Computed values

| crystal | symmetry | system | theory | remark | result | expt. |
|---|---|---|---|---|---|---|
| NaGdSe2 | No. 166 | - | HSE | - | calculated min. direct gap 2.71 eV | - |
| In3Te4 | No. 166 | - | rev-vdW-DF2 | - | ρ_calc 6.53 g/cm3; ΔE vs. competing phases -2 meV/atom; density of states at the Fermi level 0.22 per eV per atom | - |
| Rb4RuO4 | C2/m | - | r²SCAN | the magnetic order is undecided | maximum on-site magnetic moment 1.00 μB; magnetisation μ_0M 0.00 T; energy gain of the FM state over the most stable alternative spin configuration -1 meV per magnetic atom | - |
| Fe3Co | P4/mmm | (100) surface | r²SCAN | - | r2SCAN molecular adsorption energy of N2 -0.98 eV | - |
| LaGa2Al2 | No. 139 | - | r²SCAN | - | mean E_vac for a set of vacancies 0.91 eV | - |
| AgMg2InS4 | No. 31 | - | r²SCAN | - | ρ_calc 3.51 g/cm3; ΔE vs. competing phases 14 meV/atom; cohesive energy per atom 3.68 eV/atom | - |
| KPrCdTe3(100) surface | No. 63 | - | r²SCAN | - | r2SCAN molecular adsorption energy of H2 -0.14 eV | - |
| Ca4Al6O13 | I-43m | - | HSEsol | - | atomic volume 14.5 Å3/atom | volume = 15.12 Å³/atom (diffraction) |
| FeCo6(010) surface | No. 12 | - | r²SCAN | - | surface energy γ 2.50 J m⁻² | - |
| Ce5Zr3O16 | No. 21 | - | r²SCAN | - | ρ_calc 6.67 g/cm3; ΔE vs. competing phases 42 meV/atom; cohesive energy per atom 7.12 eV/atom | - |
| YSbOS2 | P4/nmm | - | rev-vdW-DF2 | - | ρ_calc 4.75 g/cm3; ΔE vs. competing phases 37 meV/atom | - |
| V6MnGa(10-17) surface | No. 166 | - | r²SCAN | - | surface energy γ 2.34 J m⁻² | - |
| Sc3Ag4Al4 | No. 71 | neutral Al vacancy (VAl), Al-rich | LDA | - | formation energy 2.05 eV | - |
| CdGa4P4S | No. 160 | - | HSE06+D3 | - | atomic volume 20.5 Å3/atom | - |
| TlUF6 | No. 225 | - | r2SCAN+rVV10 | - | ρ_calc 4.11 g/cm3; ΔE vs. competing phases 51 meV/atom; cohesive energy per atom 5.04 eV/atom | - |
| YRhCd2(010) surface | No. 63 | - | RPBE | on (010), next to Cd, Rh and Y | E_a(N2(g) dissociative adsorption, RPBE) 1.30 eV; DFT-RPBE N2 dissociation barrier relative to the adsorbed molecule 1.55 eV; E_TS for N2 dissociation in RPBE 1.302 eV; RPBE dissociative adsorption energy of N2 (adjacent fragments) 0.32 eV | - |
| wolframite-type ScTaO4(010) surface | - | - | band alignment (HSE06, as a correction to r2SCAN) | - | ΔE_c relative to GaN (HSE06) 0.84 eV; HSE06 valence band offset (hole barrier) from GaN 1.80 eV; minimum carrier injection barrier from GaN at the lowest-energy surface in HSE06 0.84 eV | - |
| NbVO5 | No. 62 | - | r²SCAN | - | atomic volume 16.5 Å3/atom | - |
| ZrTi2O6 | No. 1 | - | G0W0 with spin-orbit coupling | - | calculated VBM–CBM gap 4.53 eV | - |
| Ba5Nb2O9(O2) | No. 15 | - | r²SCAN | - | bulk modulus B_0 83 GPa | - |
| HgAs2 | P-3m1 | - | HSE | - | calculated VBM–CBM gap 0.38 eV | - |
| SiSe(010) surface | No. 36 | - | r2SCAN+rVV10 | - | surface energy γ 0.14 J m⁻² | - |
| Y2PdAg(110) surface | No. 225 | slab: large | RPBE | - | H adsorption energy (RPBE) -0.62 eV; S adsorption energy (RPBE) -2.511 eV; difference in energy of adsorption (H minus S) at the GGA-RPBE level 1.89 eV | - |
| Er3AlN | No. 221 | - | r²SCAN | - | ρ_calc 8.74 g/cm3; ΔE vs. competing phases -62 meV/atom; density of states at the Fermi level 0.37 per eV per atom | - |
| Cs12MnIr3F28 | No. 71 | - | r²SCAN | the magnetic order is undecided | maximum on-site magnetic moment 2.44 μB | - |
| BaMg11(112) surface | No. 141 | - | r²SCAN | - | surface energy γ 0.80 J m⁻² | - |
| Hf3Cu4Si4 | No. 71 | - | r²SCAN | - | ΔH_f -0.54 eV/atom | - |
| MgCd3Te4(110) surface | No. 215 | - | r2SCAN+rVV10 | - | electron affinity χ from a semilocal functional 4.09 eV; semilocal ionization energy 5.71 eV | - |
| Ba24Bi15O60(PO4) | No. 160 | - | r²SCAN | - | atomic volume 18.3 Å3/atom | - |
| 6R-CaSi2 | - | - | r²SCAN | - | mean E_vac for a set of vacancies 1.01 eV | - |
| Pd13Hg3 | No. 139 | - | r²SCAN | - | atomic volume 15.8 Å3/atom | - |
| FeZn | No. 123 | - | r²SCAN | - | magnetic moment 1.26 Bohr magnetons per atom | - |